Computed values

When Si5C3 in P-43m is calculated with PET-OMat-S (machine-learned potential), the volume is 12.7 Å³/atom.
When lanthanum zirconium oxide pyrochlore (-2.4% [001] uniaxial strain) is calculated with PET-OMAD-S (machine-learned potential), the volume is 14.3 Å³/atom. Measurements on unstrained La2Zr2O7 (Fd-3m) find a volume of 14.35 Å³/atom (diffraction).
We ran PET-OMat-S+D3(BJ) (machine-learned potential) on trigonal Ga4Te3S in P3m1 (biaxial ε_∥ = -1%, (0001) plane) and found that its volume is 27.4 Å³/atom.
We ran AM05 on trigonal Na2LiFeF6 in P-3m1 and found that its volume is 13.0 Å³/atom.
We ran WC on niobium iron antimonide half-Heusler and found that its volume is 17.1 Å³/atom.
We ran PBE+D3(BJ) on rhombohedral LaYGeI2 in R3m (biaxial ε_∥ = +2%, (0001) plane) and found that its volume is 34.9 Å³/atom.
When NbAs in I41md is calculated with PET-MAD-S 1.6+D3(BJ) (machine-learned potential), the volume is 17.2 Å³/atom. Measurements on it find a volume of 17.39 Å³/atom (diffraction).
We ran DFT-PBE on trigonal Al4PAs3 in P3m1 and found that its volume is 22.8 Å³/atom.